Computed values

| Crystal | Symmetry | Case | Theory | Remark | Result | experiment |
|---|---|---|---|---|---|---|
| Sn2Al3FeY3 | P-62m, #189 | neutral Fe-on-Sn antisite, 27 atoms/cell | r2SCAN | - | mean radial displacement of the defect's first coordination shell (positive outward) -0.166 Å; largest displacement of a host atom 0.222 Å | - |
| Cd2SiGePAs3 | P1 | - | PET-MAD-S 1.6+D3(BJ) (machine-learned potential) | - | enthalpy of formation -0.18 eV atom⁻¹ | - |
| SnSc6Mg | P-6m2, #187 | - | PBEsol | - | volume per atom 22.5 Å³ per atom | - |
| HgAg2Pd4Ta2 | Cm, #8 | - | PET-OMAD-S (machine-learned potential) | - | enthalpy of formation -0.19 eV atom⁻¹ | - |
| CrNbB8 | C2/m, #12 | - | PBEsol | - | enthalpy of formation -0.18 eV atom⁻¹ | - |
| GaZnMg6 | Amm2, #38 | neutral vacancy on the Mg sublattice (site 2 of 4), 32 atoms/cell | MS0 | - | DOS within ~0.4 eV of E_F 0.333 states/eV per atom | - |
| NbTi4C3N2 | R-3m, #166 | neutral C-on-N antisite, relative to the pure elements, supercell of 40 atoms | HSE06 | doubtful: it includes the strain energy of another functional's geometry | formation energy 1.54 eV | - |
| ordered Ba0.25Sr0.75ZrO3 | Pm, #6 | neutral vacancy on the Sr sublattice (site 1 of 3), relative to the pure elements, supercell of 40 atoms | GAM | doubtful: it includes the strain energy of another functional's geometry | formation energy 7.48 eV | - |
| AlPdIrZr | F-43m, #216 | (110) facet, thickness t = 6.7 Å | r2SCAN | - | surface formation energy 1.59 J/m^2 | - |
| YIr2O6 | P-31m | - | PBEsol | not the ground state | bulk modulus K 162 GPa | - |
| ordered In0.5Ga0.5Se0.25Te0.75 | P3m1, #156 | - | HSE06+D3(BJ) | - | theoretical maximum gap around the Fermi energy 0.351 eV; theoretical E_gap (HOMO-LUMO) 0.351 eV | - |
| CrCo4Rh4 | Cm | - | r2SCAN | doubtful: the run may have ended in a false, metastable or unconverged electronic or spin state | DOS within ~0.4 eV of E_F 1.181 states/eV per atom | - |
| Sb2SeTe2 | C2/m, #12 | - | r2SCAN+D3(BJ) | - | volume per atom 30.9 Å³ per atom | Sb2SeTe2 (R-3m): volume = 30.32 Å³/atom (302 K, diffraction) |
| indium(II) oxide (InO) | I4/mmm, #139 | Pb at the In position, doped with 25% lead | r2SCAN | - | theoretical maximum gap around the Fermi energy 0.266 eV; theoretical E_gap (HOMO-LUMO) 0.000 eV | - |
| A15 trichromium silicide | - | - | PBEsol | - | volume per atom 11.1 Å³ per atom | volume = 11.81 Å³/atom (diffraction) |
| Na4OI2 | I4/mmm | (100) surface, 11.6 Å film | PBEsol | - | theoretical smallest valence-to-conduction band gap at the same k-point 2.123 eV | - |
| Al3RuHf2 | P63/mmc, #194 | (10-10) facet, thickness t = 13.6 Å | PBEsol | - | E_vac − E_F 3.84 eV | - |
| PtNiCo12Rh2 | I4/mmm, #139 | - | PET-OMat-S (machine-learned potential) | - | bulk modulus K 151 GPa | - |
| BaPdP | P-6m2 | (11-20) surface, 6.2 Å film | r2SCAN+SOC | - | theoretical electronic band gap 0.00 eV | - |
| PtTe | P42/mmc, #131 | - | HISS+SOC | doubtful | theoretical smallest valence-to-conduction band gap at the same k-point 1.765 eV | - |
| SnRb2As2 | Ibam, #72 | Te at the As position, 1 out of 12 | LDA | doubtful: the moment doesn't fit the electron count, so bands are partly filled on this k-mesh | total spin moment per cell 0.659 μ_B; maximum site-projected spin moment 0.089 μ_B | - |
| TaHf2Ge2 | P4/mbm, #127 | neutral vacancy on the Ta sublattice, relative to the pure elements, supercell of 30 atoms | r2SCAN | - | formation energy 2.62 eV | - |
| Cs2MgI4 | I4/mmm | (100) surface, 14.5 Å film | PBEsol+D3 | - | ionization energy 4.93 eV | - |
| NbW4S10 | Cm | neutral S vacancy (site 3 of 10), 30-atom cell, from the pure elements | LDA | doubtful: it includes the strain energy of another functional's geometry | formation energy 3.59 eV | - |
| rutile molybdenum(IV) oxide | - | - | r2SCAN | - | theoretical electronic band gap 0.00 eV | - |
| ZnPt2Si2 | C2/m, #12 | Ge at the Si position, doped with 25% germanium | HSE06 | - | DOS within ~0.4 eV of E_F 0.226 states/eV per atom | - |
| Cu2Ti3O8 | C2/m | neutral Ti vacancy (site 2 of 2), 26-atom cell | PBEsol | not the ground state; doubtful: the moment doesn't fit the electron count, so bands are partly filled on this k-mesh | total spin moment per cell 2.242 μ_B; maximum site-projected spin moment 0.467 μ_B | - |
| NiPtSi2 | P21/m, #11 | - | PBEsol | - | Θ_D (elastic) 412.1 K | - |
| AuSrAs | I41md, #109 | (110) facet, thickness t = 6.2 Å | HSE06 | - | theoretical electronic band gap 0.94 eV | - |
| ZrW2MoSe5S3 | Pm | - | optB88-vdW | - | DOS within ~0.4 eV of E_F 0.318 states/eV per atom | - |
| AuLaAs | P3m1, #156 | (11-20) facet, thickness t = 11.0 Å | HISS | doubtful: it includes the strain energy of another functional's geometry | surface formation energy 0.85 J/m^2 | - |
| GaZn2Y | P63/mmc, #194 | (10-10) facet, thickness t = 3.7 Å | r2SCAN+D3(BJ)-ATM | - | surface formation energy 1.65 J/m^2 | - |